Computed values

HSE06@PBE run on monoclinic ZrGe2Si3N8 (Pm) finished: calculated minimum direct energy gap = 3.825 eV
DFT (PBEsol) run on cotunnite (PbCl2) finished: calculated minimum direct energy gap = 3.830 eV; vs lab value: band gap = 4.86 eV (probably a direct gap, at an unstated temperature, from optical spectra, on microcrystals embedded in NaCl)
B3PW91 run on Ag2HgSiSeTe3 (Cm) finished: calculated minimum direct energy gap = 1.180 eV
HISS run on CO2 phase III finished: calculated minimum direct energy gap = 9.777 eV, directionally averaged hole effective mass (harmonic mean) = 2.880 m_e
HISS run on rhombohedral ZnI2 (R-3m) finished: calculated minimum direct energy gap = 3.308 eV; vs lab value: ZnI2 (I41/acd): band gap = 4.75 eV
DFT (LDA) run on monoclinic Mg2SnCdSe4 (C2/m) (remark: doubtful: the gap is so narrow that the bands may be crossed or inverted) finished: calculated minimum direct energy gap = 1.424 eV
GW (G₀W₀@r2SCAN) run on triclinic LiSnCl3 (P1) finished: calculated minimum direct energy gap = 5.363 eV
DFT (r2SCAN) run on Al2TiO5 (Pnnm), +3% biaxial strain in the (010) plane, other dimensions held finished: calculated minimum direct energy gap = 4.097 eV
SCAN run on monoclinic ordered Hf0.5Ti0.5S1.25Se0.75 (Pm) (remark: doubtful: the gap is so narrow that the bands may be crossed or inverted) finished: calculated minimum direct energy gap = 0.182 eV
GW (G₀W₀@r2SCAN) run on rhombohedral AgGaS2 (R-3m) finished: calculated minimum direct energy gap = 2.457 eV; vs lab value: AgGaS2 (I-42d): band gap = 2.7 eV (300 K, thermal gap)
DFT (LDA) run on monoclinic ordered Sr0.5Ca0.5Bi2O4 (Cm) finished: calculated minimum direct energy gap = 2.640 eV
hybrid DFT (HSE06) run on zircon-type YVO4, biaxial ε∥ = -2%, (100) plane finished: calculated minimum direct energy gap = 4.646 eV, directionally averaged hole effective mass (harmonic mean) = 4.037 m_e, mean biaxial stress (tension positive) = -7.461 GPa; vs lab value: YVO4 (I41/amd): optical gap = 3.78 eV (at an unstated temperature, by optical absorption, on a single crystal)
HSE06+D3(BJ) run on CH3Cl (P21/c), at 4 GPa finished: calculated minimum direct energy gap = 6.967 eV, directionally averaged hole effective mass (harmonic mean) = 1.818 m_e
HSE06+D3 run on triclinic C12H12P2S2 (P-1), at 3 GPa finished: calculated minimum direct energy gap = 2.690 eV, directionally averaged hole effective mass (harmonic mean) = 1.285 m_e
AM05 run on cubic CaSiO3 perovskite (Pm-3m), -0.75% biaxial strain in the (001) plane finished: calculated minimum direct energy gap = 4.993 eV
evGW0@PBEsol run on ε-Bi2O3, under uniaxial strain of +2% in the [100] direction finished: calculated minimum direct energy gap = 3.178 eV, median energy of optical excitations = 6.990 eV; vs lab value: unstrained Bi2O3 (β, tetragonal, P-421c): band gap = 2.58 eV
HSE06@PBE run on orthorhombic ordered Sn0.25Ge0.5Si0.25O2 (Cmmm) finished: calculated minimum direct energy gap = 3.770 eV
HSE06+D3 run on trigonal Hf4SnS9Se (P3m1), at 8 GPa finished: calculated minimum direct energy gap = 2.120 eV, directionally averaged hole effective mass (harmonic mean) = 0.350 m_e
hybrid DFT (HSE06) run on orthorhombic ordered CuIn0.25Ga0.25Al0.5S2 (Amm2), under uniaxial strain of -2% in the [100] direction finished: calculated minimum direct energy gap = 2.010 eV
hybrid DFT (HSE06) run on cubic PbZrO3 finished: calculated minimum direct energy gap = 3.502 eV, median energy of optical excitations = 7.506 eV
mBEEF run on monoclinic C5H8F4N2O (C2/c) finished: calculated minimum direct energy gap = 4.999 eV
evGW0@PBEsol run on monoclinic CoAsO4 (P2/m) finished: calculated minimum direct energy gap = 3.021 eV
r2SCAN+rVV10 run on monoclinic Br (C2/m) finished: calculated minimum direct energy gap = 0.500 eV
HSE06+D3 run on monoclinic C4H8N2O4 (C2/m) finished: calculated minimum direct energy gap = 4.582 eV